## GaZnTa$_4$C$_2$ (P-6m2, No. 187), $\mathrm{Cd_{Ga}}$, substituted fraction x = 1/4
DFT (LDA) results
remark: doubtful: it includes the strain energy of another functional's geometry
energy of substitution: 0.86 eV

## Zr$_6$N (C2/m, No. 12)
HISS results
DOS within ~0.4 eV of E$_F$: 0.494 states/eV per atom

## V5Si (Cmmm), (010) surface, 6.1 Å film
DFT-PBEsol results
surface formation energy: 3.20 J/m^2

## AgAlS2 (P3m1), Hg substituting for Al, 1 in 9
r2SCAN+rVV10 results
calculated largest energy gap near the Fermi level: 1.761 eV
calculated occupied-unoccupied gap: 0.000 eV
lab value: undoped AgAlS2 (chalcopyrite, I-42d): band gap = 3.13 eV

## HfSb$_2$(010) surface (Pnnm, No. 58), thickness t = 18.7 Å
DFT-r2SCAN results
work function: 4.94 eV

## CrRb$_3$H$_6$(110) surface (Fm-3m, No. 225), thickness t = 12.3 Å
HISS results
total magnetic moment per atom: 0.30 μB per atom

## Co$_5$Mo(10-10) surface (P-62m, No. 189), thickness t = 11.3 Å
r2SCAN+rVV10 results
remark: doubtful
DOS within ~0.2 eV of E$_F$: 1.046 states/eV per atom
near-E$_F$ spin polarization: -29.48 %
maximum local spin moment: 1.899 Bohr magnetons

## AlGa$_3$Ba(100) surface (I4mm, No. 107), thickness t = 6.8 Å
DFT-PBEsol results
DOS within ~0.2 eV of E$_F$: 0.554 states/eV per atom

## AgHgPS4 (Pc), Sb substituting for S (site 1 of 4), 1 in 16
SCAN0 results
remark: doubtful
calculated largest energy gap near the Fermi level: 1.890 eV
lab value: undoped AgHgPS4 (Pc): band gap = 2.63 eV (optical band gap)

## HfSr$_4$O$_6$ (R-3c, No. 167), $\mathrm{H_{i}}^{0}$, 44 atoms per supercell, pure elements as reference
SOGGA11 results
remark: doubtful: it includes the strain energy of another functional's geometry
ΔE$_f$: 2.94 eV

## Ti$_3$HfC$_2$N$_2$ (R-3m, No. 166), $\mathrm{Hf_{Ti}}^{0}$ (next to 3 C and 3 N), simulation box of 32 atoms
r2SCAN+D3(BJ) results
DOS within ~0.4 eV of E$_F$: 0.305 states/eV per atom

## TlAcSe$_2$(11-20) surface (R-3m, No. 166), thickness t = 4.5 Å
DFT-PBEsol results
surface formation energy: 0.47 J/m^2

## Pd$_6$FeW (P4/mmm, No. 123), $\mathrm{V_{Pd}}^{0}$ (next to 4 Fe and 8 Pd), 32 atoms per supercell, pure elements as reference
DFT-HSE06 results
remark: doubtful: it includes the strain energy of another functional's geometry
ΔE$_f$: 0.07 eV

## Cd4Sn5GeO16 (P-1), neutral Ge interstitial, 26-atom cell, from the pure elements
optB88-vdW results
remark: doubtful: it includes the strain energy of another functional's geometry
ΔE$_f$: 0.43 eV

## AlRh$_8$(110) surface (I4/mmm, No. 139), thickness t = 11.3 Å
DFT-HSE06 results
remark: doubtful: it includes the strain energy of another functional's geometry
surface formation energy: 2.20 J/m^2

## AlNi$_7$(100) surface (I4/mmm, No. 139), thickness t = 3.5 Å
PBEsol+SOC results
calculated band gap: 0.00 eV